First-principles data

- orthorhombic Sr2ThS4 in Cmmm: SevenNet-l3i5 (machine-learned potential) (remark: without LO-TO splitting) highest Γ-point phonon frequency 268 1/cm
- orthorhombic TiAg in Pmma, -2.4% biaxial strain in the (010) plane: PBEsol atomic volume 16.4 A^3/atom [expt.: unstrained TiAg (P4/mmm): volume = 17.17 Å³/atom (diffraction)]
- cubic ScZrNi2 in Fm-3m, on the lattice of ScZrRu2: r²SCAN DOS near EF (about ±0.2 eV) 0.854 states/eV per atom, average electron speed at the Fermi level 4.117 10⁵ m/s, maximum spin magnetic moment on a single atom 0.000 μ_B
- Sc2O3 in R-3: PBEsol calculated band gap 4.13 eV [expt.: Sc2O3 (cubic, Ia-3): band gap = 6.0 eV]
- BiSeCl in P3m1: r²SCAN+D4 atomic volume 30.1 A^3/atom
- rhombohedral ordered In0.5Al0.5N in R3m, -0.8% biaxial strain in the (10-10) plane: HSE06 calculated band gap 1.98 eV [expt.: In0.5Al0.5N (alloy, wurtzite, P63mc): optical gap = 2.56 eV (film, sputtered on sapphire, degenerate n-type 10^20-10^21 cm-3, Burstein-Moss shifted)]
- tetragonal ZrMoNi2Ge4 in P4mm: MACE-MPA-0 (machine-learned potential) enthalpy of formation -0.34 eV atom⁻¹
- tetragonal LaZnSi in I-4m2, on the lattice of LaAuSi: r²SCAN calculated band gap 0.00 eV
- orthorhombic Fr3CsPt2H4 in Amm2, -1.5% biaxial strain in the (100) plane: r²SCAN-L atomic volume 26.7 A^3/atom
- rhombohedral Cd2HfSnO6 in R3: MS2 calculated band gap 2.21 eV
- cubic MgPbF6 in Fm-3m: mBEEF atomic volume 16.4 A^3/atom [expt.: MgPbF6 (R-3): volume = 13.88 Å³/atom (diffraction)]
- trigonal MgZn3S3Se in P3m1: r²SCAN atomic volume 21.1 A^3/atom